Simulation summary

At the GGA-PBE level, MgZnO2 (Pmn21) (-3% uniaxial strain along [010]) shows a lattice constant a of 3.344 Å, a lattice constant b of 5.503 Å, a lattice constant c of 5.283 Å, a density of 4.157 g/cm³, a mean distance to the nearest neighbour of 1.982 Å and a shortest distance from O to its first shell of neighbours of 1.977 Å. According to GGA-PBEsol, NiFeB₂ (P2₁/m) (uniaxial strain ε = +0.75% along [100]) has a lattice constant a of 3.951 Å, a lattice constant b of 3.013 Å, a lattice constant c of 5.174 Å, a density of 7.346 g/cm³, a mean distance to the nearest neighbour of 1.944 Å and a shortest distance from Fe to its first shell of neighbours of 2.070 Å. At the GGA-PBE level, Pt2Mo-type VNi2 (Immm) (at 1.5 GPa) shows a lattice constant a of 2.529 Å, a lattice constant b of 3.556 Å, a lattice constant c of 7.595 Å, a density of 8.186 g/cm³, a mean distance to the nearest neighbour of 2.517 Å and a shortest distance from Ni to its first shell of neighbours of 2.514 Å. As measured, VNi2 (Immm) has a = 2.559, b = 3.549, c = 7.641 Å (diffraction, on the paper's own axes). According to GGA-PBEsol, CdPtF6 (R-3m) (remark: doubtful) has a lattice constant a of 8.513 Å and a mean distance from the Cd site to its 12 nearest neighbours of 2.824 Å.